First-principles data

TlHf2C MAX phase, N substitutional on C, 1 out of 8 by hybrid DFT (HSE06) => average DOS within approximately ±0.4 eV of the Fermi level 0.201 states/eV per atom
InCuSrSe3 in P21/m, #11, (010) slab, 8.1 Å thick layer by hybrid DFT (HSE06) => calculated minimum direct energy gap 2.259 eV
Cs2PoBr6 in Fm-3m by DFT (r2SCAN) => a-axis lattice constant 11.16 Å; vs experiment: a = 10.99 Å
body-centered cubic strontium by DFT (r2SCAN) => a-axis lattice constant 4.816 Å; vs experiment: a = 4.85 Å (γ, bcc, high-temperature phase, stable above 813 K)
WAu in Pm-3m, (110) surface, 18.1 Å film by DFT-LDA => work function Φ 5.39 eV
TiSe in Pnma, (110) surface, 4.5 Å film by DFT-LDA (remark: doubtful: it includes the strain energy of another functional's geometry) => specific surface energy 1.39 J m-2
Ti2Te in I4/mmm, #139, Hf substitutional on Ti, 1 out of 18 by DFT (PBEsol) => average DOS within approximately ±0.4 eV of the Fermi level 0.883 states/eV per atom
tetragonal zirconia, Te substitutional on Zr, 1 out of 8 by DFT (r2SCAN) => calculated maximum bandgap in the neighbourhood of the Fermi energy 3.566 eV, calculated energy separation between the highest filled and lowest empty states 3.566 eV; vs experiment: undoped ZrO2 (tetragonal, P42/nmc): band gap 5.8 eV
AlWTi2 in Fm-3m, #225, (110) slab, 4.5 Å thick layer by HSE12 => average DOS within approximately ±0.2 eV of the Fermi level 0.761 states/eV per atom
SnTiZrS6 in P3m1, #156, Ga substitutional on Ti, 1 out of 4 by r2SCAN+D3(BJ) => a-axis lattice constant 3.611 Å, c lattice constant 17.13 Å, average nearest-neighbor distance at the 6-coordinate dopant site 2.475 Å, atomic volume change ΔΩ/Ω_0 -0.838 %
ZrMgSb in I4/mmm, #139, (001) slab, 22.1 Å thick layer by MS-B86bl => work function Φ 3.39 eV
Sn3GaMg4Sr4 in Pm, #6 by PET-OMat-S (machine-learned potential) => V/N 29.5 Å³ per atom
SnLa4Se3 in I4/mmm, #139 by DFT (PBEsol) => average DOS within approximately ±0.4 eV of the Fermi level 0.500 states/eV per atom
CaCu2Al in R-3m, (10-10) surface, 12.1 Å film by hybrid DFT (HSE06) => average DOS within approximately ±0.2 eV of the Fermi level 0.382 states/eV per atom
NaGeBiTe3 in P3m1, neutral Bi vacancy, 24-atom cell, from the pure elements by DFT (PBEsol) => E_form 2.37 eV
NbZrHf2N4 in P-6m2, #187, W substitutional on Zr, 1 out of 4 by DFT-LDA => average DOS within approximately ±0.4 eV of the Fermi level 0.353 states/eV per atom